Calculated properties

Formula; Space group; measured; Theory; Result
CaB₃O₃(OH)₅·4H₂O; P2₁/c; -; MS2; formation energy -1.55 eV per atom
Na₂B₈O₁₃; P2₁/c; volume = 10.70 Å³/atom (diffraction); MACE-MPA-0 (a learned potential that was trained on PBE), at its own relaxed structure and not DFT's; volume per atom 11.5 Å³ per atom
Ag₆Mo₁₀O₃₃; P1̄; -; r2SCAN0; calculated bandgap energy 4.36 eV
Pt; Fm-3m; bulk modulus = 279 GPa; rev-vdW-DF2; K0 263 GPa